According to hybrid DFT (HSE06), CaNiSi3 (space group Cmmm) has a volume per atom of 16.6 A^3/atom. At the DFT (r2SCAN) level, Mg3LaY2Ag3 (space group Amm2) shows a volume per atom of 24.3 A^3/atom. At the SevenNet-l3i5 (machine-learned potential) level, DyZnAl (space group P-62m) shows a volume per atom of 20.3 A^3/atom. At the DFT (LDA) level, zirconium disulfide (space group Fd-3m) shows a volume per atom of 21.8 A^3/atom. At the rVV10 level, C18H10Se4 (space group P-1) shows a volume per atom of 12.2 A^3/atom. At the DFT (PBEsol) level, Mg2SiS4 (space group P-3m1) (-1% [11-20] uniaxial strain) shows a volume per atom of 19.6 A^3/atom. At the optB88-vdW level, RhCo2Ru2Al5 (space group P4/mmm) shows a volume per atom of 12.8 A^3/atom. At the rev-vdW-DF2 level, Zr2Hf2PtSe10 (space group P3m1) shows a volume per atom of 24.3 A^3/atom. According to PET-OMAD-S (machine-learned potential), LiHg2InSe2S2 (space group P-4) (biaxial ε_∥ = +1%, (001) plane) has a volume per atom of 25.5 A^3/atom. According to DFT (r2SCAN), Zn6S5Se (space group R3m) has a volume per atom of 20.1 A^3/atom. According to DFT (LDA), In2AgP (space group Cmcm) has a volume per atom of 20.7 A^3/atom. According to PET-OMAD-S (machine-learned potential), SrMoSe4 (space group I4_1/amd) has a volume per atom of 31.8 A^3/atom. According to BLYP, BeHg3S4 (space group P-43m) has a volume per atom of 24.6 A^3/atom. According to DFT (r2SCAN), pentaniobium trisilicide (space group I4/mcm) (under an applied pressure of 8 GPa) has a volume per atom of 15.5 A^3/atom. Measurements on Nb5Si3 (I4/mcm) at ambient pressure find a volume of 15.91 Å³/atom (diffraction). At the PET-OMat-S (machine-learned potential) level, Fe5Pt4Mn (space group P4/mmm) shows a volume per atom of 13.4 A^3/atom. At the hybrid DFT (HSE06) level, CsK2F3 (space group P-3m1) shows a volume per atom of 22.0 A^3/atom. At the DFT (PBEsol) level, GaAl6NSb6 (space group Cm) shows a volume per atom of 25.3 A^3/atom. At the DFT (PBEsol) level, ZnCN2 (space group I-42d) shows a volume per atom of 13.0 A^3/atom. Experimentally, it has a volume of 13.16 Å³/atom (293 K, diffraction). At the PET-MAD-S 1.6 (machine-learned potential) level, HfTiP (space group P-62m) shows a volume per atom of 16.1 A^3/atom. At the DFT (PBEsol) level, NpTe2 (space group P4/nmm) shows a volume per atom of 27.3 A^3/atom. According to MACE-MPA-0 (machine-learned potential), AgAlTiTe4 (space group I-4) has a volume per atom of 34.0 A^3/atom. At the SevenNet-l3i5+D3(BJ) (machine-learned potential) level, C12H14Cl2N2O8 (space group P-1) shows a volume per atom of 9.3 A^3/atom. In the lab, it shows a volume of 10.17 Å³/atom (120 K, diffraction). According to GAM, TaW5Cr (space group Fmm2) has a volume per atom of 15.6 A^3/atom. At the MACE-MPA-0 (machine-learned potential) level, Rh3Pd (space group Imm2) shows a volume per atom of 14.4 A^3/atom.